As1 Mn2 P1 S6 (Cm) | PBE+D2 | calculated band-gap energy 0.00 eV
GaAl3Sb4 (R3m), (11-20) surface, 10.9 Å film | DFT (PBEsol) | calculated band-gap energy 0.42 eV
(010)-oriented Al6 Cu1 Ni5 surface (Cmmm), 18.3 Å film | r²SCAN+rVV10 | calculated band-gap energy 0.00 eV
(11-20)-oriented Bi1 Se1 Te1 Tl1 surface (R3m), 6.6 Å film | HSE06@PBE | calculated band-gap energy 0.64 eV
(100)-oriented ordered GaP0.4As0.6 surface (Imm2), 7.9 Å film | HSE06@PBE (remark: doubtful: the k-points may have missed a band edge, or a crossing of bands) | calculated band-gap energy 1.77 eV; vs expt.: bulk GaP0.4As0.6 (alloy, F-43m): band gap = 1.91 eV (300 K)
Mo2Te3S (Cm), sheet, 2 layers | DFT-LDA | calculated band-gap energy 0.65 eV
AuBe (P213), (001) surface, 9.3 Å film | DFT (PBEsol) | calculated band-gap energy 0.00 eV; vs expt.: bulk AuBe (P213): band gap = 0 eV (a metal, no gap)
Mn2P2As3Br3 (P31m) | vdW-DF-cx | calculated band-gap energy 0.00 eV